Calculated properties

MgO$_7$Sn$_2$Sr$_2$ [P$\bar{4}$2$_1$m, No. 113] / rigid-ion Morse (force field) (remark: without LO-TO splitting) / highest zone-center phonon 817 cm⁻¹
Al2Zr2O7 [C2/m] / vdW-DF-C09 / calculated band gap 3.35 eV
Hf2TiS3Se3, sheet / GGA-PBEsol / ionization energy 5.67 eV
ZnHgSeTe [P3m1], on the lattice of CdHgSeTe / GGA-PBE / lowest optical phonon at the zone centre (negative if imaginary) 31.81 cm⁻¹
CsF$_5$Fe$_2$ [C2/c, No. 15] / PBE+U / formation energy -2.68 eV per atom
In2Ga2SiO8 [C2/m] / GGA-PBE / calculated smallest direct gap 1.570 eV
ordered In$_{1.5}$Al$_{0.5}$O$_3$ [R$\bar{3}$, No. 148], R3 chemical order, 12% hetero-pairs / GGA-PBEsol / formation energy -1.97 eV per atom
InAlAsN [Pmm2], -0.75% biaxial strain in the (001) plane / PBE+D3 (remark: doubtful: the k-mesh, or the interpolation on it, may be too coarse) / density of states within about 0.2 eV of the Fermi level 0.270 states/eV per atom
WGeO4 [Pnna], +1% biaxial strain in the (010) plane / r²SCAN / longest distance from W to its first shell of neighbours 2.122 Å / strain normal to the (010) plane -0.490 %
B1 InN / LDA / volume 12.3 Å³ per atom; vs lab value: InN (P63mc): volume = 15.39 Å³/atom (diffraction)
CuZn3O4 [C2/m] / LDA / volume 9.4 Å³ per atom
2H-Si$_{0.5}$Ge$_{0.5}$, uniaxial strain ε = -2.4% along [11$\bar{2}$0] / PET-OMAD-S (machine-learned potential) / energy relative to the unstrained cell 5.169 meV/atom / uniaxial stress, positive in tension -3.242 GPa
Hf2NbCN2 [I4mm] / GGA-PBE / density of states within about 0.2 eV of the Fermi level 0.290 states/eV per atom
WN [P63mc] / RPBE / volume 12.0 Å³ per atom; vs lab value: WN (P-6m2): volume = 10.23 Å³/atom (diffraction)
ErAuAl [F-43m] / r²SCAN / density of states within about 0.2 eV of the Fermi level 1.242 states/eV per atom / mean Fermi velocity 2.291 10⁵ m/s / spin polarisation near the Fermi level -26.63 % / largest spin moment on one atom 2.903 μB
AlO$_3$V [R$\bar{3}$, No. 148] / GGA-PBEsol (remark: doubtful: the average over energy may be far from the value at the Fermi level itself, and can even change the other way) / density of states within about 0.2 eV of the Fermi level 0.547 states/eV per atom
O$_3$SrTi [Amm2, No. 38] / GGA-PBEsol / energy relative to the R3m structure 0.02 meV/atom
tetragonal S$_2$Si / LDA / bulk modulus 35 GPa
Ti2SSe2Te [P3m1], -3% biaxial strain in the (0001) plane / LDA / density of states within about 0.2 eV of the Fermi level 0.615 states/eV per atom
artroeite (AlF$_3$H$_2$O$_2$Pb), (001)-plane biaxial strain: -1.2% / GGA-PBE / energy relative to the unstrained cell 1.065 meV/atom / mean in-plane stress, positive in tension -1.167 GPa
O$_2$Si [I4$_1$/amd, No. 141], uniaxial strain ε = -0.8% along [100] / GGA-PBEsol / volume 8.6 Å³ per atom; vs lab value: unstrained O2Si (P3221): volume = 12.56 Å³/atom (diffraction)
AgInSSe [I2$_1$2$_1$2$_1$, No. 24], (010)-plane biaxial strain: +2% / GGA-PBE / lattice constant a 6.111 Å / lattice constant b 5.936 Å / lattice constant c 12.04 Å / density 5.076 g/cm³ / mean distance to the nearest neighbour 2.571 Å / shortest distance from S to its first shell of neighbours 2.540 Å
anatase O$_2$Ti / GGA-PBEsol / volume 11.3 Å³ per atom; vs lab value: volume = 11.36 Å³/atom (diffraction)
ordered In$_{0.625}$Ga$_{0.375}$Se [P3m1, No. 156] / HSE06@PBE / calculated smallest direct gap 1.017 eV
CuO$_2$Zn [Cm, No. 8] / MACE-MPA-0 (machine-learned potential) (remark: without LO-TO splitting) / highest zone-center phonon 484 cm⁻¹
LaNaO$_6$Ru$_2$ [I$\bar{4}$2m, No. 121], (001)-plane biaxial strain: +0.8% / GGA-PBE / calculated band gap 0.00 eV
MgZnSc4O8 [F-43m], -1.2% uniaxial strain along [001] / rigid-ion Morse (force field) / volume 11.9 Å³ per atom
BiGe$_2$SbTe$_5$ [P1, No. 1], P1 chemical order, 67% hetero-pairs / LDA (remark: doubtful: it includes the strain energy of another functional's geometry) / energy relative to the Cm order -2.313 meV/atom
FeLa$_4$Mn$_3$Si$_4$ [Pmm2, No. 25] / MACE-MPA-0 (machine-learned potential) / volume 20.8 Å³ per atom
N$_4$Ru$_3$W [P$\bar{3}$m1, No. 164] / PET-MAD-S 1.6 (machine-learned potential) / formation energy 0.26 eV per atom
Rh / r²SCAN / density of states within about 0.2 eV of the Fermi level 1.284 states/eV per atom / mean Fermi velocity 6.235 10⁵ m/s
ordered W$_{0.75}$Mo$_{0.25}$O$_3$ [Pmm2, No. 25], uniaxial strain ε = -1.5% along [010] / GGA-PBEsol / energy relative to the unstrained cell 2.148 meV/atom / uniaxial stress, positive in tension -3.275 GPa